{"formula": "CClFY2", "sg": "P3m1", "xc": "r2SCAN+rVV10 shifted to the HSE06 gap", "refractive index at long wavelengths": 2.46, "electronic permittivity": 6.07, "refractive index at 589 nm": 3.09, "birefringence at long wavelengths": 0.216, "birefringence at 589 nm": 0.822, "onset of direct absorption at 1 per μm [eV]": 2.15}
{"formula": "HgK2SiTe4", "sg": "I-42m", "xc": "r2SCAN+rVV10 shifted to the HSE06 gap", "refractive index at long wavelengths": 2.71, "electronic permittivity": 7.33, "refractive index at 589 nm": 3.30, "birefringence at long wavelengths": 0.371, "birefringence at 589 nm": 0.463, "onset of direct absorption at 1 per μm [eV]": 1.71}
{"formula": "BaLa5Cr5TiO18", "sg": "P3", "xc": "r2SCAN+U shifted to the HSE06 gap", "refractive index at long wavelengths": 2.21, "electronic permittivity": 4.89, "refractive index at 589 nm": 2.27, "birefringence at long wavelengths": 0.031, "birefringence at 589 nm": 0.032, "Abbe number": 28}
{"formula": "RbThSe2F", "sg": "P21/m", "xc": "r2SCAN+rVV10 shifted to the HSE06 gap", "refractive index at long wavelengths": 2.11, "electronic permittivity": 4.44, "refractive index at 589 nm": 2.22, "birefringence at long wavelengths": 0.301, "birefringence at 589 nm": 0.376, "Abbe number": 13}
{"formula": "AsHgLi", "sg": "Fddd", "xc": "r2SCAN shifted to the HSE06 gap", "refractive index at long wavelengths": 3.05, "electronic permittivity": 9.28, "refractive index at 589 nm": 3.76, "birefringence at long wavelengths": 0.206, "birefringence at 589 nm": 0.172, "onset of direct absorption at 1 per μm [eV]": 1.82}
{"formula": "Al2I8Mg", "sg": "C2/m", "xc": "r2SCAN+rVV10 shifted to the HSE06 gap", "refractive index at long wavelengths": 2.00, "electronic permittivity": 4.00, "refractive index at 589 nm": 2.07, "birefringence at long wavelengths": 0.064, "birefringence at 589 nm": 0.074, "Abbe number": 22}
{"formula": "La3N4Sm", "sg": "P2/c", "xc": "r2SCAN shifted to the HSE06 gap", "refractive index at long wavelengths": 3.22, "electronic permittivity": 10.4, "refractive index at 589 nm": 2.69, "birefringence at long wavelengths": 0.033, "birefringence at 589 nm": 0.062, "onset of direct absorption at 1 per μm [eV]": 0.88}
{"formula": "CaN3W", "sg": "C2/m", "xc": "r2SCAN shifted to the HSE06 gap", "refractive index at long wavelengths": 2.78, "electronic permittivity": 7.71, "refractive index at 589 nm": 3.13, "birefringence at long wavelengths": 0.676, "birefringence at 589 nm": 1.560, "onset of direct absorption at 1 per μm [eV]": 1.54}
{"formula": "Ce3LaRb4S8", "sg": "R-3m", "xc": "r2SCAN+rVV10 shifted to the HSE06 gap", "refractive index at long wavelengths": 1.99, "electronic permittivity": 3.96, "refractive index at 589 nm": 2.04, "birefringence at long wavelengths": 0.091, "birefringence at 589 nm": 0.107, "Abbe number": 23}
{"formula": "CaFeO12P3Sn", "sg": "R3c", "xc": "r2SCAN+U shifted to the HSE06 gap", "refractive index at long wavelengths": 1.67, "electronic permittivity": 2.79, "refractive index at 589 nm": 1.70, "birefringence at long wavelengths": 0.021, "birefringence at 589 nm": 0.019, "Abbe number": 34}
{"formula": "TlFeBr4", "sg": "Pnna", "xc": "r2SCAN+U+rVV10 shifted to the HSE06 gap", "refractive index at long wavelengths": 2.07, "electronic permittivity": 4.29, "refractive index at 589 nm": 2.24, "birefringence at long wavelengths": 0.059, "birefringence at 589 nm": 0.099, "onset of direct absorption at 1 per μm [eV]": 2.73}
{"formula": "C18H12ClCu2N4O2", "sg": "Ama2", "xc": "r2SCAN+rVV10 shifted to the HSE06 gap", "refractive index at long wavelengths": 1.92, "electronic permittivity": 3.70, "refractive index at 589 nm": 2.01, "birefringence at long wavelengths": 0.408, "birefringence at 589 nm": 0.474, "Abbe number": 13}
{"formula": "K3Pr2Se6Tb", "sg": "C2/m", "xc": "r2SCAN+rVV10 shifted to the HSE06 gap", "refractive index at long wavelengths": 2.29, "electronic permittivity": 5.24, "refractive index at 589 nm": 2.45, "birefringence at long wavelengths": 0.138, "birefringence at 589 nm": 0.192, "Abbe number": 9.8}
{"formula": "Li2LaPuO2Se2", "sg": "P4mm", "xc": "r2SCAN shifted to the HSE06 gap", "refractive index at long wavelengths": 2.18, "electronic permittivity": 4.76, "refractive index at 589 nm": 2.26, "birefringence at long wavelengths": 0.097, "birefringence at 589 nm": 0.130, "onset of direct absorption at 1 per μm [eV]": 2.65}
{"formula": "RbMnPO4", "sg": "P21", "xc": "r2SCAN+U shifted to the HSE06 gap", "refractive index at long wavelengths": 1.59, "electronic permittivity": 2.53, "refractive index at 589 nm": 1.61, "birefringence at long wavelengths": 0.009, "birefringence at 589 nm": 0.010, "Abbe number": 62}
{"formula": "O6PdRhSr", "sg": "P312", "xc": "r2SCAN shifted to the HSE06 gap", "refractive index at long wavelengths": 3.07, "electronic permittivity": 9.40, "refractive index at 589 nm": 1.38, "birefringence at long wavelengths": 0.536, "birefringence at 589 nm": 0.630, "onset of direct absorption at 1 per μm [eV]": 1.28}
{"formula": "Rb3CuO3", "sg": "P-1", "xc": "r2SCAN shifted to the HSE06 gap", "refractive index at long wavelengths": 1.94, "electronic permittivity": 3.76, "refractive index at 589 nm": 2.10, "birefringence at long wavelengths": 0.434, "birefringence at 589 nm": 0.711, "onset of direct absorption at 1 per μm [eV]": 2.67}
{"formula": "ClCsF2", "sg": "Pnnm", "xc": "r2SCAN shifted to the HSE06 gap", "refractive index at long wavelengths": 1.54, "electronic permittivity": 2.38, "refractive index at 589 nm": 1.56, "birefringence at long wavelengths": 0.211, "birefringence at 589 nm": 0.227, "Abbe number": 45}
{"formula": "K2NpO6Tb", "sg": "Fm-3m", "xc": "r2SCAN shifted to the HSE06 gap", "remark": "4f levels left out", "refractive index at long wavelengths": 2.01, "electronic permittivity": 4.05, "refractive index at 589 nm": 2.09, "Abbe number": 18, "onset of direct absorption at 1 per μm [eV]": 3.95, "theoretical onset above band gap [eV]": 0.84}
{"formula": "Cl6CsTiZn", "sg": "C2", "xc": "r2SCAN+U+rVV10 shifted to the HSE06 gap", "refractive index at long wavelengths": 1.72, "electronic permittivity": 2.96, "refractive index at 589 nm": 1.75, "birefringence at long wavelengths": 0.018, "birefringence at 589 nm": 0.025, "Abbe number": 27}
{"formula": "C5H10Ag2N4S2", "sg": "P2/c", "xc": "r2SCAN+rVV10 shifted to the HSE06 gap", "refractive index at long wavelengths": 1.85, "electronic permittivity": 3.41, "refractive index at 589 nm": 1.89, "birefringence at long wavelengths": 0.333, "birefringence at 589 nm": 0.372, "Abbe number": 27}
{"formula": "C11H10N2O4", "sg": "P-1", "xc": "r2SCAN+rVV10 shifted to the HSE06 gap", "refractive index at long wavelengths": 1.76, "electronic permittivity": 3.10, "refractive index at 589 nm": 1.82, "birefringence at long wavelengths": 0.443, "birefringence at 589 nm": 0.533, "Abbe number": 16}
{"formula": "C14H14S2", "sg": "P21", "xc": "r2SCAN+rVV10 shifted to the HSE06 gap", "refractive index at long wavelengths": 1.83, "electronic permittivity": 3.34, "refractive index at 589 nm": 1.88, "birefringence at long wavelengths": 0.073, "birefringence at 589 nm": 0.084, "Abbe number": 22}
{"formula": "C10H8O4", "sg": "P-1", "xc": "r2SCAN+rVV10 shifted to the HSE06 gap", "refractive index at long wavelengths": 1.92, "electronic permittivity": 3.67, "refractive index at 589 nm": 2.04, "birefringence at long wavelengths": 0.700, "birefringence at 589 nm": 0.904, "onset of direct absorption at 1 per μm [eV]": 3.04}
{"formula": "BeNH (beryllium imide)", "sg": "P4/nmm", "xc": "r2SCAN+rVV10 shifted to the HSE06 gap", "refractive index at long wavelengths": 1.77, "electronic permittivity": 3.14, "refractive index at 589 nm": 1.79, "birefringence at long wavelengths": 0.044, "birefringence at 589 nm": 0.050, "Abbe number": 57}
{"formula": "CuFSSr", "sg": "P4/nmm", "xc": "r2SCAN shifted to the HSE06 gap", "refractive index at long wavelengths": 2.20, "electronic permittivity": 4.85, "refractive index at 589 nm": 2.30, "birefringence at long wavelengths": 0.118, "birefringence at 589 nm": 0.158, "Abbe number": 14}
{"formula": "AuScAs2O7", "sg": "C2", "xc": "r2SCAN shifted to the HSE06 gap", "refractive index at long wavelengths": 1.92, "electronic permittivity": 3.68, "refractive index at 589 nm": 1.96, "birefringence at long wavelengths": 0.080, "birefringence at 589 nm": 0.083, "Abbe number": 31}
{"formula": "NaNdSe2", "sg": "R-3m", "xc": "r2SCAN+rVV10 shifted to the HSE06 gap", "refractive index at long wavelengths": 2.39, "electronic permittivity": 5.71, "refractive index at 589 nm": 2.56, "birefringence at long wavelengths": 0.134, "birefringence at 589 nm": 0.180, "onset of direct absorption at 1 per μm [eV]": 3.32}
{"formula": "ErK3Se6Y2", "sg": "C2/m", "xc": "r2SCAN+rVV10 shifted to the HSE06 gap", "refractive index at long wavelengths": 2.26, "electronic permittivity": 5.12, "refractive index at 589 nm": 2.40, "birefringence at long wavelengths": 0.115, "birefringence at 589 nm": 0.157, "Abbe number": 12}
{"formula": "CdO6WZr", "sg": "P42nm", "xc": "r2SCAN shifted to the HSE06 gap", "refractive index at long wavelengths": 2.23, "electronic permittivity": 4.97, "refractive index at 589 nm": 2.32, "birefringence at long wavelengths": 0.009, "birefringence at 589 nm": 0.007, "Abbe number": 19}
{"formula": "CdAs2", "sg": "Pna21", "expt.": "CdAs2 (I4122): electronic permittivity 10 (high-frequency reflectivity), size of the birefringence 0.36 (at 1300 nm, optically positive, infrared dispersion of the refractive indices)", "xc": "r2SCAN+rVV10 shifted to the HSE06 gap", "refractive index at long wavelengths": 3.18, "electronic permittivity": 10.1, "refractive index at 589 nm": 4.09, "birefringence at long wavelengths": 0.092, "birefringence at 589 nm": 0.274, "onset of direct absorption at 1 per μm [eV]": 1.74}
{"formula": "sillenite Bi12GeO20", "expt.": "refractive index 2.54 (single crystal, at 660 nm)", "xc": "r2SCAN shifted to the HSE06 gap+SOC", "refractive index at long wavelengths": 2.37, "electronic permittivity": 5.63, "refractive index at 589 nm": 2.49, "Abbe number": 15, "onset of direct absorption at 1 per μm [eV]": 3.54, "theoretical onset above band gap [eV]": 0.24}